crystal & space group & case & expt. & theory & mean atomic volume [A^3/atom] \\
\hline
cubic BiIrTi$_{6}$ & Pm$\bar{3}$, #200 & - & - & PET-OMat-S (machine-learned potential) & 17.1 \\
Fe$_{2}$PdNi$_{5}$ & Pbam & - & - & EAM (force field) & 11.7 \\
Fe$_{4}$Pt$_{6}$CoNi & P4/mmm & under 2 GPa & - & r²SCAN & 13.6 \\
Nb6PdPt & Pm-3 & - & - & revTPSS & 17.2 \\
RaAgSH & P4/nmm & - & - & HSE & 22.4 \\
In$_{3}$Te & Imm2 & - & - & HSE & 29.5 \\
Ru$_{2}$CoAgAl$_{6}$ & Amm2 & under 5 GPa & - & GGA-PBEsol & 13.3 \\
ScVIr$_{6}$ & P4/mmm & - & - & GGA-PBEsol & 14.2 \\
Ti$_{2}$Au$_{2}$Al$_{3}$Ga & Fmmm & - & - & PET-MAD-S 1.6 (machine-learned potential) & 15.6 \\
NbIrCo$_{2}$ & Amm2 & - & - & SevenNet-0 (machine-learned potential) & 13.2 \\
TiTa2C & Cmmm & - & - & SG4 & 14.9 \\
α-MoO$_{3}$ & - & (010) plane strained biaxially by +1.6% & unstrained MoO3 (Pnma): volume 12.68 Å³/atom (293 K, diffraction) & r2SCAN+rVV10 & 12.6 \\
A15 Cr$_{3}$Ir & - & under 10 GPa & Cr3Ir (Pm-3n) at ambient pressure: volume 12.71 Å³/atom (diffraction) & rMS-RPBEl & 11.8 \\
GaAl$_{3}$SbAs$_{3}$ & P3m1 & (0001) plane strained biaxially by -1.2% & - & MACE-MPA-0 (machine-learned potential) & 24.5 \\
TaMoMn & Imma & - & - & SevenNet-l3i5 (machine-learned potential) & 15.3 \\
VRu$_{2}$Ga & P4/mmm & - & - & GGA-PBEsol & 13.3 \\